Simulation summary

- C14H12N2O4 [P-1], -1.6% biaxial strain in the (001) plane: r2SCAN+D3(BJ) volume 9.1 Å³/atom; vs measured: unstrained C14H12N2O4 (P-1): volume = 9.58 Å³/atom (150 K, diffraction)
- Lu3PBi2 [P-3m1], -1.5% biaxial strain in the (0001) plane: r2SCAN meta-GGA lattice constant a 4.125 Å, lattice constant c 10.64 Å, density 10.31 g/cm³, mean distance to the nearest neighbour 2.925 Å, shortest distance from P to its first shell of neighbours 2.810 Å, longest distance from P to its first shell of neighbours 2.810 Å
- Nb4InAlC2 [P-6m2]: SOGGA formation energy -0.56 eV/atom
- LiNaPb2Cl6 [R3], R3 order with 25% unlike pairs: r2SCAN meta-GGA calculated band gap 3.99 eV